We ran PET-OMat-S (machine-learned potential) on Ca4CuAu3Ga2 [Cm] and found that its ΔH_f is -0.61 eV atom⁻¹. In the lab, SnSe2 (P-3m1) shows a volume of 25.74 Å³/atom (diffraction). We ran HSE06+D3(BJ) on stannic selenide (SnSe₂) [#115] and found that its V/N is 28.6 Å^3/atom. We ran PET-OMAD-S (machine-learned potential) on Mg2 Pb2 S1 Se3 [#156] (remark: without LO-TO splitting) and found that its maximum zone-center phonon frequency (no LO-TO splitting) is 326 cm^-1. When Pb1 Si1 Sn2 [#156] is calculated with BEEF-vdW, the ΔH_f is 0.25 eV atom⁻¹.